Task: estimate the r2SCAN meta-GGA result for NaClO3 [P213].
Answer: total (electronic + ionic) dielectric constant 5.1
In experiments on it, the static permittivity is 5.9.

Task: estimate the r2SCAN meta-GGA result for GaB2P3O12 [I-4].
Answer: D_calc 3.00 g/cm3, energy relative to competing phases 17 meV per atom and cohesive energy (E_coh) 5.71 eV per atom

Task: estimate the r²SCAN+D4 result for LiN3 [C2/m].
Answer: magnetic moment per atom 0.00 μ_B/atom

Task: estimate the r²SCAN+rVV10 result for Pt3Pb2Te2 [P-3m1].
Answer: average volume per atom 23.2 Å3/atom

Task: estimate the r²SCAN+rVV10, from the elastic constants result for Ti5ZnBi3 [P63/mcm].
Answer: longitudinal sound velocity vl (polycrystalline average) 4.70 km/s, polycrystalline shear wave velocity vs 2.70 km/s and Debye temperature θD calculated from elastic constants 336 K

Task: estimate the r2SCAN meta-GGA result for Rb4OF2 [Cmmm].
Answer: magnetic moment per atom 0.00 μ_B/atom

Task: estimate the r²SCAN, from the optical spectrum result for WC-type RuB.
Answer: Drude plasma frequency 5.98 eV

Q: What does r2SCAN meta-GGA give for YAl2C2 [P63/mmc] (remark: the magnetic order is undecided)?
A: The maximum local moment m_max is 0.20 μ_B, the saturation magnetization is 0.07 T and the magnitude of the spin polarization at the Fermi level is 23 %.

Q: What does r2SCAN meta-GGA give for TiNbC [R3m]?
A: The solar absorptance αs (flat surface) is 45 %, the Q_LSP (−ε′/ε″) at 450 nm is 0.00, the reflectance R at λ = 450 nm is 47 % and the polarization contrast in reflectance at 450 nm is 2 points.

Task: estimate the r²SCAN+rVV10 result for zinc-blende MgSe [F-43m].
Answer: D_calc 3.30 g/cm3, energy relative to competing phases 19 meV per atom and cohesive energy (E_coh) 3.71 eV per atom
As measured, MgSe (cubic) has a density of 4.2 g/cm³. As measured, MgSe (phase not stated) has a cohesive energy of 662 kJ/mol (heats of formation).

Task: estimate the HSE06 hybrid DFT result for NaSbO3 [Pm-3m].
Answer: average volume per atom 11.8 Å3/atom
In the lab, NaSbO3 (R-3) shows a volume of 12.92 Å³/atom (diffraction).

Task: estimate the r²SCAN+rVV10 result for elpasolite Cs2LiYCl6 [Fm-3m].
Answer: D_calc 3.40 g/cm3, energy relative to competing phases -28 meV per atom and cohesive energy (E_coh) 4.08 eV per atom
Experiment gives it a density of 3.31 g/cm³.